Simulation summary

r2SCAN run on Fe13Ge3 (Pm-3m) finished: largest atomic moment = 2.89 μB, magnetisation = 2.02 T, size of the spin polarisation at Fermi level = 48 %, lead of parallel spins over the best other order = 101 meV per magnetic atom
r2SCAN+U+rVV10 run on VO(OH) (Pnma) finished: largest atomic moment = 1.53 μB, magnetisation = 0.67 T, lead of parallel spins over the best other order = 4 meV per magnetic atom
PBE run on BaNdCr2O6 (P4/mmm) (remark: 4f moments left out) finished: largest atomic moment = 1.84 μB, magnetisation = 0.00 T, size of the spin polarisation at Fermi level = 0.0 %, lead of parallel spins over the best other order = -99 meV per magnetic atom
r2SCAN run on AuPtGd (Pnma, orthorhombic) (remark: the magnetic order is undecided) finished: largest atomic moment = 7.06 μB, magnetisation = 1.33 T, size of the spin polarisation at Fermi level = 18 %, lead of parallel spins over the best other order = 3 meV per magnetic atom
r2SCAN run on CrMn3Li2O8 (C2/m, monoclinic) finished: largest atomic moment = 3.26 μB, magnetisation = 0.59 T, lead of parallel spins over the best other order = -24 meV per magnetic atom
r2SCAN run on inverse Heusler RhFe2Si finished: largest atomic moment = 3.02 μB, magnetisation = 1.24 T, size of the spin polarisation at Fermi level = 32 %, lead of parallel spins over the best other order = 84 meV per magnetic atom
r2SCAN run on MnCoLa2O6 (P21/m, monoclinic) finished: largest atomic moment = 2.99 μB, magnetisation = 0.50 T, size of the spin polarisation at Fermi level = 73 % [measured: MnCoLa2O6 (P21/c): saturation moment per atom = 0.568 μB (powder, 5 K, vibrating-sample magnetometry at 5 T)]
PBE run on RbV2O4 (C2/m) finished: largest atomic moment = 1.13 μB, magnetisation = 0.35 T, size of the spin polarisation at Fermi level = 100 %, lead of parallel spins over the best other order = 0.0 meV per magnetic atom